Computed values

1. orthorhombic intermetallic SrScPt₂Ga₄ in #38: HSE06 calculated E_gap 0.00 eV
2. rhombohedral intermetallic CaYIrRh₃ in #160: r²SCAN+SOC calculated E_gap 0.00 eV
3. Mg2Hg2Se3Te in P3m1: LDA (remark: doubtful: the gap is so narrow that the bands may be crossed or inverted) calculated E_gap 0.02 eV
4. trigonal aluminum germanide Al₂Ge in #164: HSE06+D3(BJ) calculated E_gap 0.00 eV
5. cubic ordered LiCl₀.₇₅Br₀.₂₅ in #221, -1.2% biaxial strain parallel to (001): WC calculated E_gap 5.95 eV
6. trigonal ordered Sc₀.₅Ga₀.₅N in #156, ε = -4.5% along [11̄00], all other strain components zero: DD-r²SCANH calculated E_gap 3.87 eV
7. tetragonal intermetallic RuPdGa₂ in #123: HSE06 calculated E_gap 0.00 eV
8. orthorhombic lead tin selenide Pb₂SnSe₃ in #59: r²SCAN calculated E_gap 0.41 eV [measured: Pb2SnSe3 (alloy, Fm-3m): band gap = 0.1 eV (film, doped, 2 K, infrared Landau-level magneto-spectroscopy)]
9. orthorhombic intermetallic HfAl₅ in #65: HSE06 calculated E_gap 0.00 eV
10. rhombohedral ordered GaTe₀.₅Se₀.₅ in #166, applied [112̄0]–[11̄00] shear of +4.5%: PBEsol calculated E_gap 0.00 eV [measured: GaTe0.5Se0.5 (alloy, monoclinic, C2/m): band gap = 1.8 eV (nanostructure, photoluminescence)]
11. monoclinic strontium ruthenium mercury oxide Sr₂RuHgO₆ in #12, cell parameters taken from Sr₂RuZnO₆: PBEsol calculated E_gap 0.00 eV
12. ScSiTe3 in P-31m: DD-r²SCANH calculated E_gap 1.32 eV
13. orthorhombic ordered MgS₀.₂Se₀.₈ in #71, 6 GPa: r²SCAN-L calculated E_gap 2.45 eV
14. orthorhombic hafnium tantalum niobium carbide HfTaNbC₂ in #44, -1% biaxial strain parallel to (001): PBEsol calculated E_gap 0.00 eV
15. moganite (SiO₂), +0.5% biaxial strain parallel to (010): HSE06 calculated E_gap 7.73 eV [measured: unstrained SiO2 (P3221): optical gap = 9.65 eV (low-loss EELS onset)]
16. rhombohedral cesium silver iodide Cs₂AgI in #160: PBEsol calculated E_gap 1.66 eV
17. rhombohedral ordered MgSe₀.₂₅Te₀.₇₅ in #160, -2.4% biaxial strain parallel to (0001): HSE06 calculated E_gap 2.75 eV
18. orthorhombic tantalum tungsten silicide Ta₂WSi₆ in #21: SCAN+rVV10 calculated E_gap 0.00 eV
19. tetragonal ordered In₀.₈Al₀.₂P in #119: HSE06 calculated E_gap 1.83 eV [measured: In0.8Al0.2P (P63mc): band gap = 1.8 eV (nanostructure, 300 K, broad cathodoluminescence peak assigned to the shell)]
20. monoclinic InAlSe₂Te in #8, -0.8% biaxial strain parallel to (001): HSE06+D3(BJ) calculated E_gap 0.00 eV
21. YZn2Al2 in Fmmm: PBEsol calculated E_gap 0.00 eV
22. K2ThBr6 in P-31m, +2% uniaxial strain along [11-20]: HSEsol calculated E_gap 5.53 eV
23. WRu2 in P-1: AM05 calculated E_gap 0.00 eV
24. LaYSbC2 in I4mm: PBEsol calculated E_gap 0.00 eV
25. tetragonal Bi₂O₂Te in #139: SG4 calculated E_gap 0.00 eV
26. tetragonal intermetallic BaCdIn₃ in #119, uniaxially strained by +1% along [100]: HISS calculated E_gap 0.00 eV
27. CuPt-ordered Ga₀.₅Al₀.₅As, 1 GPa: DD-RSH-CAM calculated E_gap 1.86 eV
28. monoclinic As₂O₂S in #15: PBE0 calculated E_gap 3.32 eV
29. Rb2H2S in C2/c, on the lattice of K2H2S: LDA calculated E_gap 3.25 eV
30. tetragonal beryllium zinc cadmium selenide BeZn₂CdSe₄ in #111, cell parameters taken from BeZn₂CdS₄: HSEsol calculated E_gap 2.94 eV
31. orthorhombic molybdenum vanadium boride MoVB₄ in #71: optB88-vdW calculated E_gap 0.00 eV
32. orthorhombic zirconium selenide ZrSe₅ in #63, ε = -2.4% along [001], all other strain components zero: r²SCAN+D3(BJ)-ATM calculated E_gap 0.00 eV